Computed values

Formula, Space group, Case, Theory, Cell volume per atom [Å3/atom], lab value
zinc-blende HgSe, "F-43m, cubic", +1.2% equibiaxial strain in (001), Stillinger-Weber (force field), 28, unstrained HgSe (F-43m): volume = 28.15 Å³/atom (diffraction)